Computed values

[r2SCAN] IrRhRuV (Pmmm): plasma frequency = 6.09 eV, rms Fermi velocity = 5.05 ×10⁵ m/s, resistivity times mean free path = 7.29 ×10⁻¹⁶ Ω m², lowest plasma frequency = 5.74 eV, highest plasma frequency = 6.56 eV, resistivity times mean free path along best axis = 6.62 ×10⁻¹⁶ Ω m²
[r2SCAN+rVV10] NH₄C₂HO₄ (P2₁/c): formation energy = -0.91 eV per atom
[r2SCAN + SOC] B2 CoHf: spin magnetisation = 0.35 T
[r2SCAN] AgY₂Si₃ (Imm2): permittivity at 633 nm (ε1) = 1.8, permittivity at 633 nm (ε2) = 17
[r2SCAN] Al₂GaCu₃Se₆ (C2): bulk modulus = 71 GPa
[HSE06] MoO3 (Pm-3m): computed least direct gap = 1.94 eV, computed band gap with spin-orbit coupling = 0.77 eV [experimental value: MoO3 (orthorhombic alpha-MoO3, Pnma): smallest direct gap = 3.2 eV (nanostructure, diffuse reflectance spectroscopy), band gap = 3.2 eV]
[r2SCAN+rVV10 shifted to the HSE06 gap] SbP3Se9 (Cc): refractive index at long wavelengths = 2.84, electronic permittivity = 8.05, refractive index at 589 nm = 3.48, birefringence at long wavelengths = 0.323, birefringence at 589 nm = 0.488, onset of direct absorption at 1 per μm = 1.92 eV
[r2SCAN] NaEuHfNbO6 (F-43m): net magnetic moment = 0.70 μB per atom
[r2SCAN+rVV10 shifted to the HSE06 gap] Si₃CCl₈ (P1̄): refractive index at long wavelengths = 1.75, electronic permittivity = 3.07, refractive index at 589 nm = 1.78, birefringence at long wavelengths = 0.029, birefringence at 589 nm = 0.030, Abbe number = 46
[r2SCAN] SrIrInGa (R3m), 193Ir Mössbauer spectrum: isomer shift against Ir metal (Ir) = 0.42 mm/s
[r2SCAN] Ga₂In₂Ag₅ (C2/m): colour CIELAB (L*) = 88, colour CIELAB (a*) = 0.00, colour CIELAB (b*) = -1, colour CIELAB (C*) = 1
[r2SCAN] LaMgFeAl2 (P4/mmm): elastic constant (C11) = 190 GPa, elastic constant (C12) = 1.3 GPa, elastic constant (C13) = 3.2 GPa, elastic constant (C33) = 172 GPa, elastic constant (C44) = 29.2 GPa, elastic constant (C66) = 32.6 GPa
[r2SCAN] YCu4Al8 (I4/mmm): colour CIELAB (L*) = 84, colour CIELAB (a*) = 0.00, colour CIELAB (b*) = -2, colour CIELAB (C*) = 2
[r2SCAN+rVV10] CsAt₂F (P4/mmm): electron density of states mass = 0.50 m_e, effective density of conduction states at 300 K = 8.8e+18 per cm³, distance to the next conduction band = 2.98 eV, hole mass = 1.0 m_e, hole density of states mass = 2.6 m_e, effective density of valence states at 300 K = 1.1e+20 per cm³
[r2SCAN] K4Bi2O5 (P-1): bulk over shear modulus = 1.86, longitudinal sound speed = 3.35 km/s, transverse sound speed = 1.87 km/s, mean sound speed = 2.08 km/s, Debye temperature = 226 K, minimum lattice thermal conductivity = 0.52 W/(m K)
[r2SCAN] Ba₄B₂ON₄ (Cmce): bulk over shear modulus = 3.22, longitudinal sound speed = 4.05 km/s, transverse sound speed = 1.90 km/s, mean sound speed = 2.14 km/s, Debye temperature = 238 K, minimum lattice thermal conductivity = 0.61 W/(m K)
[HSE06] Li₂CsP (Pmmn): computed band gap = 1.65 eV
[r2SCAN] InCuHf₂ (P4/mmm): plasma frequency = 3.64 eV, rms Fermi velocity = 3.98 ×10⁵ m/s, resistivity times mean free path = 16.3 ×10⁻¹⁶ Ω m², lowest plasma frequency = 3.27 eV, highest plasma frequency = 3.81 eV, resistivity times mean free path along best axis = 13.7 ×10⁻¹⁶ Ω m²
[r2SCAN+rVV10] Y₄SbAs₂Te (P2/m): elastic constant (C44) = 65.1 GPa, elastic constant (C55) = 65.3 GPa, elastic constant (C66) = 50.5 GPa, elastic constant (C15) = -21.1 GPa, elastic constant (C25) = 21.0 GPa, elastic constant (C35) = -0.3 GPa
[r2SCAN shifted to the HSE06 gap] TiThO₄ (I4₁/amd): onset of direct absorption at 1 per μm = 5.86 eV, computed onset above band gap = 0.36 eV, onset of direct absorption at 10 per μm = 6.14 eV, direct absorption at 589 nm = 0.00 per μm, efficiency of an ideal solar cell 0.5 μm thick by direct absorption = 0.0 %
[r2SCAN] Al₄NiSc₂Ge₂ (I4/mmm) (remark: metallic, and in good metals electrons carry most of the heat): bulk over shear modulus = 1.58, longitudinal sound speed = 6.61 km/s, transverse sound speed = 3.87 km/s, mean sound speed = 4.30 km/s, Debye temperature = 499 K, minimum lattice thermal conductivity = 1.2 W/(m K)
[HSE06] Mn3SbO8 (P63mc): computed gap of one spin = 4.61 eV
[r2SCAN] Sc2Mn3Co (Cmcm): shear modulus = 58.8 GPa, Young's modulus = 143 GPa, Poisson ratio = 0.22, density = 5.54 g/cm³, hydrostatic bulk modulus = 84.9 GPa, universal anisotropy index = 0.17
[r2SCAN] Pd5Ag2Sn (I4/mmm): field gradient Vzz (Ag) = -0.07 ×10²¹ V/m², field gradient's asymmetry (Ag) = 0.00, field gradient Vzz (Sn) = -4.20 ×10²¹ V/m², field gradient's asymmetry (Sn) = 0.00
[r2SCAN] AmNpBa₂O₆ (Fm3̄m): electron density of states mass = 5.6 m_e, effective density of conduction states at 300 K = 3.3e+20 per cm³, distance to the next conduction band of its spin = 0.06 eV, hole mass = 2.9 m_e, hole density of states mass = 3.9 m_e, effective density of valence states at 300 K = 1.9e+20 per cm³
[r2SCAN] CdMgCaF₆ (P4₂nm): mean electron effective mass = 0.61 electron masses
[r2SCAN] InCo₄La₂Ge₃ (P4̄m2): states at the Fermi level per eV per atom of its element (Ge 4p) = 0.30
[r2SCAN+rVV10] VCrSe₄ (P6̄m2): effective density of valence states at 300 K = 2.8e+19 per cm³, distance to the next valence band of its spin = 0.22 eV, distance to the valence top of the other spin = 0.20 eV
[r2SCAN+rVV10 shifted to the HSE06 gap] PaAgCsTe₃ (P2₁/m): refractive index at 589 nm (at 28° from a) = 2.57, refractive index at 589 nm (at 4° from b) = 2.81, refractive index at 589 nm (at 49° from c) = 2.92
[r2SCAN] Ga₂Cr₂V₃ (C2/m): electrons per atom (filled shells, Ga 4p) = 2.6, band centre from the Fermi level (filled shells, Ga 4p) = -3.04 eV
[HSE06] Tl2Ru2O7 (Fd-3m): computed least direct gap = 1.13 eV
[r2SCAN] MnZn₂MgS₄ (I4̄2m): nearest neighbours (Zn–S) = 2.35 Å, nearest neighbours (Mn–S) = 2.41 Å, nearest neighbours (Mg–S) = 2.44 Å